zinc monoselenide (P4/nmm) by PBEsol+D3(BJ) => total energy per atom referenced to the wurtzite (B4) structure 146.4 meV atom⁻¹
In$_2$Hf$_2$O$_7$ (C2/m) by DFT-PBEsol => lowest optical phonon frequency at Γ (imaginary shown as negative) 27.92 1/cm
ordered Sn$_{0.5}$Si$_{0.5}$O$_2$ (P321) by DFT (LDA) => electron band mass 0.51 m_0
Sr$_3$ZrTi$_2$O$_9$ (P$\bar{3}$m1), sheared by +1.5% between the [11$\bar{2}$0] and [0001] axes by MACE-MPA-0+D3(BJ) (machine-learned potential) => strain energy per atom 0.981 meV atom⁻¹, shear stress τ 1.634 GPa
CdSn3O4 (Pmm2) by DFT-PBEsol => theoretical E$_g$ 0.0 eV
t-lanthanum orthoniobate, at p = 3 GPa by DFT-PBE => theoretical E$_g$ 4.2 eV [experiment: LaNbO4 (monoclinic fergusonite, C2/c) at ambient pressure: band gap 4.35 eV (powder, UV-vis diffuse reflectance)]
MnFe$_2$Ni$_9$ (P$\bar{3}$m1), +1.5% biaxial strain parallel to (0001) by DFT-PBE => average volume per atom 11 Å³/atom
Ni8CAs (P4/mmm) by DFT (r2SCAN) (remark: doubtful: it includes the strain energy of another functional's geometry) => ΔE$_f$ 0.6 eV per atom
InGaAlAs3 (P3m1) by PET-MAD-S 1.6 (machine-learned potential) => average volume per atom 25 Å³/atom
ZrTi$_2$VSi$_4$ (Pmm2) by DFT-PBEsol => volumetric mass density 4.838 g cm⁻³, average nearest-neighbor distance 2.560 Å, unit-cell parameter a 3.588 Å, lattice constant b 7.352 Å, lattice constant c 4.557 Å, average distance from the Zr site to its 12 nearest neighbors 2.840 Å
CSiGe (Cm) by DFT-PBE => average volume per atom 14 Å³/atom
Fe$_3$Ni$_2$ (C2/m), +1.2% biaxial strain parallel to (100) by EAM (force field) => average volume per atom 11 Å³/atom